Simulation summary

At the SevenNet-0 (machine-learned potential) level, CaCd2As2 (P-3m1, No. 164) (remark: without LO-TO splitting) shows an ω_max(Γ) of 160 cm⁻¹.
According to DFT-PBEsol, Al3P2As (Imm2, No. 44) (remark: without LO-TO splitting) has an ω_max(Γ) of 431 cm⁻¹.
At the PET-OMat-S (machine-learned potential) level, 4H-silicon carbide (remark: without LO-TO splitting) shows an ω_max(Γ) of 903 cm⁻¹. Experimentally, SiC (3C (zinc blende), F-43m) has a highest zone-centre phonon of 797.5 cm⁻¹ (292 K, FTIR reflectance).
According to DFT-PBEsol, TiW (Cmmm, No. 65) (+3% uniaxial strain along [010]) (remark: without LO-TO splitting) has an ω_max(Γ) of 237 cm⁻¹.
According to MACE-MPA-0 (machine-learned potential), Cu3FeSb2 (P4mm, No. 99) (remark: without LO-TO splitting) has an ω_max(Γ) of 179 cm⁻¹.
At the DFT-PBEsol level, In2GaAlO6 (P-6m2) (remark: without LO-TO splitting) shows an ω_max(Γ) of 717 cm⁻¹.
According to MACE-MPA-0 (machine-learned potential), WO3 (P-421m) (+1.5% uniaxial strain along [110], other dimensions held) (remark: without LO-TO splitting) has an ω_max(Γ) of 960 cm⁻¹.
At the PET-OMat-S (machine-learned potential) level, Hf4In2CN (P-3m1, No. 164) (remark: without LO-TO splitting) shows an ω_max(Γ) of 611 cm⁻¹.
At the PET-OMat-S (machine-learned potential) level, Na2Be3S4 (P-6m2, No. 187) (remark: without LO-TO splitting) shows an ω_max(Γ) of 713 cm⁻¹.
According to DFT-PBE, tetragonal lead titanium oxide (+0.8% uniaxial strain along [001]) (remark: without LO-TO splitting) has an ω_max(Γ) of 752 cm⁻¹. As measured, unstrained PbTiO3 (tetragonal, P4mm) has a highest zone-centre phonon of 794 cm⁻¹ (single crystal, A1(LO3) mode, Raman).
At the DFT (LDA) level, Na2O (Fm-3m) (+1.2% uniaxial strain along [111]) (remark: without LO-TO splitting) shows an ω_max(Γ) of 309 cm⁻¹.
According to DFT-PBEsol, PtH4 (I41md) (+2% biaxial strain in the (001) plane) (remark: without LO-TO splitting) has an ω_max(Γ) of 2284 cm⁻¹.
At the SevenNet-l3i5 (machine-learned potential) level, RuNi2Si6 (I4/mmm) (remark: without LO-TO splitting) shows an ω_max(Γ) of 385 cm⁻¹.
According to MACE-MPA-0 (machine-learned potential), LiAgSb2O6 (R32, No. 155) (remark: without LO-TO splitting) has an ω_max(Γ) of 697 cm⁻¹.
According to DFT-PBE, fluorite-type silicon dioxide (Fm-3m, No. 225) (remark: without LO-TO splitting) has an ω_max(Γ) of 602 cm⁻¹. When SiO2 (rutile (stishovite), P42/mnm) is measured, the highest zone-centre phonon is 967 cm⁻¹ (Raman scattering).
According to PBE+rVV10L, BAlN2 (P3m1, No. 156) (remark: without LO-TO splitting) has an ω_max(Γ) of 1006 cm⁻¹.
At the MACE-MPA-0 (machine-learned potential) level, Hf2SnGeO8 (Cmm2, No. 35) (remark: without LO-TO splitting) shows an ω_max(Γ) of 756 cm⁻¹.
According to PET-OMat-S (machine-learned potential), NiCu2AuSn2 (I4mm) (remark: without LO-TO splitting) has an ω_max(Γ) of 218 cm⁻¹.
According to DFT-PBEsol, tantalum mononitride (TaN) (P63/mmc, No. 194) (on the lattice of MoN) (remark: without LO-TO splitting) has an ω_max(Γ) of 702 cm⁻¹.
According to DFT-PBEsol, thallium indium disulfide-III (+1% biaxial strain in the (11-20) plane) (remark: without LO-TO splitting) has an ω_max(Γ) of 278 cm⁻¹.
According to DFT-PBEsol, HfGeSiO6 (P2, No. 3) (remark: without LO-TO splitting) has an ω_max(Γ) of 1076 cm⁻¹.
According to MACE-MPA-0 (machine-learned potential), Ba2PbHfO6 (Fm-3m, No. 225) (on the lattice of Ba2PbTiO6) (remark: without LO-TO splitting) has an ω_max(Γ) of 789 cm⁻¹.
According to DFT-PBE, FeIr2Ni4Ge (P4/mmm, No. 123) (remark: without LO-TO splitting) has an ω_max(Γ) of 263 cm⁻¹.
According to DFT-PBEsol, tungsten tetraboride (WB4) (Immm, No. 71) (remark: without LO-TO splitting) has an ω_max(Γ) of 866 cm⁻¹.